When CuCrO2 [Cmcm] (+3% uniaxial strain along [100]) is calculated with optPBE-vdW, the magnetic moment is 0.00 μB per atom.
We ran r²SCAN+D3(BJ)-ATM on Na2H4O2BrI [Pmm2] and found that its volume is 17.0 Å³ per atom.
When RbTlBa2Cl6 [R3] is calculated with HSE06 hybrid DFT, the formation energy is -2.26 eV per atom.
We ran DFT (PBEsol) on KPN2 [Fd-3m] and found that its density is 3.166 g/cm³, its mean distance to the nearest neighbour is 1.979 Å, its lattice constant a is 7.439 Å and its mean distance from the K site to its 20 nearest neighbours is 3.139 Å.
We ran DFT (PBEsol) on HfNb2C2 [R-3m] and found that its phonon-limited resistivity at 300 K is 20.0 μΩ cm.
We ran MACE-MPA-0 (machine-learned potential) on Ag3AsS2Te2 [C2] and found that its lowest optical phonon at the zone centre (negative if imaginary) is 27.23 cm⁻¹.
We ran DFT (PBEsol) on Ti3Ag2NiGaAl2 [Amm2] and found that its lowest optical phonon at the zone centre (negative if imaginary) is 90.87 cm⁻¹.
When K2GeF2Cl4 [I4/mmm] is calculated with DFT-LDA, the lowest optical phonon at the zone centre (negative if imaginary) is -65.00 cm⁻¹.
When MgZrBi [P4/nmm] is calculated with PET-OMAD-S (machine-learned potential), the volume is 24.1 Å³ per atom.
When Al2CS [P-4m2] (+6.75% shear strain between [001] and [110]) is calculated with v2-sregTM, the theoretical smallest direct gap is 1.365 eV.
We ran HSE06 hybrid DFT on BaIn2Ga2 [I4/mmm] (at 4 GPa) and found that its lowest optical phonon at the zone centre (negative if imaginary) is 27.58 cm⁻¹.
In the lab, PbS (Fm-3m) shows a volume of 25.98 Å³/atom (200 K, diffraction). When galena (PbS) [Fm-3m] is calculated with DFT-LDA, the volume is 24.8 Å³ per atom.